DFT results

| Crystal | Symmetry | experiment | Functional | Remark | Total magnetic moment per atom [Bohr magnetons per atom] |
|---|---|---|---|---|---|
| MoZrN | P4/mmm, #123 | - | DFT (r2SCAN) | - | 0.00 |
| iron monoboride (FeB) | I41/amd, #141 | FeB (Pnma): saturation moment per atom 0.549 μB (powder, magnetometry) | DFT (r2SCAN) | - | 1.06 |
| AlMnSc | P4/nmm, #129 | - | r²SCAN+rVV10 | - | 0.00 |
| SnCs2GeCl6 | R3m, #160 | - | HSEsol | - | 0.00 |
| Zn3Si7P6 | P-42m, #111 | - | LAK | - | 0.00 |
| BiGa5P4 | I-4, #82 | - | r²SCAN+rVV10 | - | 0.00 |
| Ge2Si | Cmcm, #63 | - | DFT (r2SCAN) | - | 0.00 |
| VTaSbTe6 | P2, #3 | - | r²SCAN+rVV10 | the magnetic order is undecided | 0.17 |
| Mn12Ti12N5 | F-43m, #216 | - | DFT (r2SCAN) | the magnetic order is undecided | 0.26 |
| VSn3O5 | P1, #1 | - | r²SCAN+U+rVV10 | the magnetic order is undecided | 0.00 |
| RuCa3O5 | P212121, #19 | - | DFT (r2SCAN) | - | 0.00 |
| MgLaAsS4 | C2, #5 | - | r²SCAN+rVV10 | - | 0.00 |
| Zn11Cu3Mg4 | P-1, #2 | - | DFT (r2SCAN) | - | 0.00 |
| Cu9Ge | P4/mmm, #123 | - | DFT (r2SCAN) | - | 0.00 |
| SnGa4Rh8Mn2Zr3 | P3m1, #156 | - | DFT (r2SCAN) | - | 0.01 |
| Bi5O7I | Ibca | - | r²SCAN+D4 | - | 0.00 |